| Formula | Symmetry | Theory | Volume [Å³ per atom] | lab value |
|---|---|---|---|---|
| RbSb | P2_12_12_1 | PBEsol | 41.8 | volume = 42.17 Å³/atom (diffraction) |
| InBa3S4Cl | I4/mcm | PBEsol | 27.1 | volume = 27.93 Å³/atom (296 K, diffraction) |
| orthorhombic NiSi | Pnma | rVV10 | 12.5 | volume = 12.09 Å³/atom (diffraction) |
| lorándite TlAsS2 | - | PBEsol | 24.9 | volume = 25.73 Å³/atom (diffraction) |